Computed values

We ran a learned potential, on slabs that it relaxed and DFT didn't on Na4SeO5 (No. 2) and found that its mean surface energy of the equilibrium shape, from slabs that a learned potential relaxed and DFT didn't is 0.68 J/m², its share of the equilibrium shape on its main form of face, from slabs that a learned potential relaxed and DFT didn't is 20 %, its flatness of the equilibrium shape, from slabs that a learned potential relaxed and DFT didn't is 1.1, its elongation of the equilibrium shape, from slabs that a learned potential relaxed and DFT didn't is 1.08 and its sphericity of the equilibrium shape, from slabs that a learned potential relaxed and DFT didn't is 0.93. We ran LDA on the point defect Be_i in trinickel boride (Ni3B) (No. 62) and found that its change of the cell's net moment with one Be atom added is 0.00 μB. When PdMg5 (No. 189) is calculated with r2SCAN, the volume is 19.3 Å³ per atom. We ran r²SCAN+rVV10 on ordered CaHf0.75Ti0.25O3 (103) (No. 107) (remark: perhaps lowered by a distortion) and found that its surface energy is 1.37 J/m². We ran r2SCAN on Sc2Pt3Si2 (Pbam) and found that its density is 10.82 g/cm³, its energy above competing phases is -35 meV/atom, its cohesive energy is 6.19 eV/atom and its states at Fermi level is 0.17 per eV per atom. We ran HSE06 on cubic SrTiO3 (Pm-3m) (remark: without LO-TO splitting) and found that its highest zone-center phonon frequency is 536 cm⁻¹. In the lab, SrTiO3 (Pm-3m) shows a highest zone-centre phonon of 546.1 cm⁻¹ (cubic perovskite, single crystal, 300 K, FTIR reflectivity). When the point defect Ge_Cd in InCdPS (No. 160) is calculated with the study of a defect in HSE06 (with r²SCAN+rVV10's lattice and size correction), the defect's donor level by HSE06, below the conduction-band bottom is 0.63 eV and the defect's deepest level by HSE06, from the nearer band edge is 0.63 eV. We ran HSE06 on InGaN2 (Pmc21) and found that its theoretical band gap is 1.59 eV. In the lab, In0.5Ga0.5N (alloy, wurtzite, P63mc) shows a band gap of 1.75 eV (film, 295 K, optical absorption). We ran r2SCAN on In8Ag8NTe15 (No. 5) and found that its shear modulus is 12 GPa and its Young's modulus is 33 GPa. We ran DD-r²SCANH with spin-orbit coupling on GaKTe2 (No. 122) and found that its theoretical band gap is 2.45 eV. When iridium triantimonide (IrSb3) (No. 204) is calculated with HSE06, the theoretical least direct gap is 0.73 eV and the theoretical band gap with spin-orbit coupling is 0.74 eV. When Rh2TbGe2 (001) (No. 139) is calculated with the study of adsorption in the RPA (on RPBE's orbitals and structures), the energy of CO on one atom less that at its best other site, in the RPA is 0.21 eV.